Calculated properties

ZnMgO2 (Pmn21, orthorhombic), under an applied pressure of 10 GPa by AM05 → calculated electronic band gap 2.20 eV; vs expt.: ZnMgO2 (alloy, P63mc): band gap = 4.5 eV (film)
SnZnO3 (R3m, rhombohedral), (0001)-plane biaxial strain: +2.4%, cell clamped out of plane by DFT-HSE06 → calculated electronic band gap 1.18 eV; vs expt.: SnZnO3 (phase not stated): band gap = 3.5 eV (1e+20 carriers per cm³)
CdPtCl6 (R-3) by HSE06@PBE → calculated electronic band gap 2.68 eV
Sn3Ti2O10 (Cmmm, orthorhombic) by HSE06+D3(BJ) → calculated electronic band gap 3.32 eV
AlYBN3 (P3m1, trigonal) by AM05 → calculated electronic band gap 1.67 eV
GeSiO4 (Cmmm, orthorhombic), under an applied pressure of 2 GPa by HSE06@PBE → calculated electronic band gap 4.74 eV
Al3Sc2BN6 (P3m1, trigonal) by DFT-HSE06 → calculated electronic band gap 3.44 eV
TaLi7O6 (R3, rhombohedral), uniaxial strain ε = -0.5% along [0001] by DFT (LDA) → calculated electronic band gap 4.43 eV
Sn3SiC2 (P3m1), on the lattice of Ge3SiC2 by DFT (LDA) → calculated electronic band gap 0.00 eV
GaScN2 (P4/mmm) by DFT-PBE → calculated electronic band gap 0.00 eV
Ni3PdGe4 (Pm, monoclinic), under an applied pressure of 15 GPa by DFT-PBEsol → calculated electronic band gap 0.00 eV
NbSrO3 (Imma, orthorhombic) by DFT-PBE → calculated electronic band gap 0.00 eV
ReO3-type WO3, +0.75% (110) biaxial strain by rVV10 → calculated electronic band gap 0.61 eV; vs expt.: WO3 (P21/c): band gap = 2.8 eV (n-type)
GaAlNP (R3m) by DFT (LDA) → calculated electronic band gap 0.00 eV
MoNa2O4 (Cmcm, orthorhombic), same cell size and shape as Na2CrO4 by B3LYP → calculated electronic band gap 6.04 eV; vs expt.: unstrained MoNa2O4 (Fd-3m): optical gap = 4.57 eV (absorption edge from [F(R)hv]^2 plot, UV-Vis diffuse reflectance)
Zr3HfO8 (P1, triclinic), -3% (001) biaxial strain by HSE06@PBE → calculated electronic band gap 5.90 eV
Pb4S3Se (Cmmm), +1.5% biaxial strain in the (001) plane by DFT-HSE06 → calculated electronic band gap 0.85 eV
W2NbCN2 (P-6m2, hexagonal) by revPBE → calculated electronic band gap 0.00 eV
willemite-II Si3N4 (I-43d) by GLLB-SC → calculated electronic band gap 6.87 eV; vs expt.: Si3N4 (cubic spinel, Fd-3m): band gap = 4.8 eV (powder, soft X-ray absorption and emission spectroscopy)
Ga3As2Sb (Cm, monoclinic) by DFT-PBEsol → calculated electronic band gap 0.00 eV
ZnNaCO3F (P-6m2, hexagonal), under an applied pressure of 6 GPa by vdW-DF-cx → calculated electronic band gap 2.33 eV
Fe2CoNi (Pmmm), +3% biaxial strain in the (100) plane, other dimensions held by DFT-PBE → calculated electronic band gap 0.00 eV
SnGeSe2 (Pmn21, orthorhombic) by GW (G0W0@PBE) → calculated electronic band gap 0.70 eV
La2ScAlO6 (P4/mmm), at 2.5 GPa by DFT-PBEsol → calculated electronic band gap 2.97 eV